Simulation summary

C$_{16}$H$_{12}$N$_{2}$ [P2$_{1}$/c] by r²SCAN+rVV10 => volume per atom 9 Å^3/atom
MgInNpCl$_{6}$ [P$\bar{3}$1c] by r²SCAN+rVV10 => volume per atom 30 Å^3/atom
Cs$_{2}$NiBr$_{5}$ [I4mm] by r²SCAN+U+rVV10 => volume per atom 36 Å^3/atom
SbKr$_{3}$F$_{11}$ [P$\bar{1}$] by r²SCAN+rVV10 => volume per atom 16 Å^3/atom
AgCd$_{2}$CoF$_{8}$ [Cmmm] by r²SCAN+U => volume per atom 14 Å^3/atom
PbBi$_{2}$NiO$_{6}$ [R3] by r²SCAN+U => volume per atom 14 Å^3/atom
Bi$_{3}$Se$_{4}$ [C2/m] by r²SCAN+rVV10 => volume per atom 31 Å^3/atom; vs experiment: Bi3Se4 (R-3m): volume 29.67 Å³/atom (diffraction)
YZrAu6 [Pmm2] by r2SCAN => volume per atom 19 Å^3/atom
Rb$_{3}$SeF [Pm$\bar{3}$m] by r²SCAN+rVV10 => volume per atom 30 Å^3/atom
La6ZnGa5 [Immm] by r2SCAN => volume per atom 27 Å^3/atom
PbPuF$_{6}$ [R$\bar{3}$m] by r2SCAN => volume per atom 24 Å^3/atom
KP5 [Pmc21] by r²SCAN+rVV10 => volume per atom 24 Å^3/atom
KTl3U2S6 [C2/m] by r²SCAN+rVV10 => volume per atom 28 Å^3/atom
CoRh$_{4}$Ge$_{2}$ [R$\bar{3}$m] by r2SCAN => volume per atom 14 Å^3/atom
NaPd(SO4)2 [C2/m] by r2SCAN => volume per atom 13 Å^3/atom
KPdSb2 [R3m] by r²SCAN+rVV10 => volume per atom 29 Å^3/atom
Tl$_{4}$Sm$_{3}$DyS$_{8}$ [R$\bar{3}$m] by r²SCAN+rVV10 => volume per atom 27 Å^3/atom
CsUS$_{3}$ [Pm$\bar{3}$m] by r²SCAN+rVV10 => volume per atom 28 Å^3/atom
Tl$_{3}$TmY$_{2}$Te$_{6}$ [C2/m] by r²SCAN+rVV10 => volume per atom 34 Å^3/atom
SrY4Al5 [P4/mmm] by r2SCAN => volume per atom 25 Å^3/atom
Cs$_{3}$YSb$_{2}$ [Ibam] by r²SCAN+rVV10 => volume per atom 49 Å^3/atom
AgAl$_{6}$ [R$\bar{3}$m] by r2SCAN => volume per atom 16 Å^3/atom
TiTaSi$_{2}$Sb$_{2}$ [P4mm] by r2SCAN => volume per atom 18 Å^3/atom
Y$_{2}$AuGe$_{2}$ [P4/mbm] by r2SCAN => volume per atom 21 Å^3/atom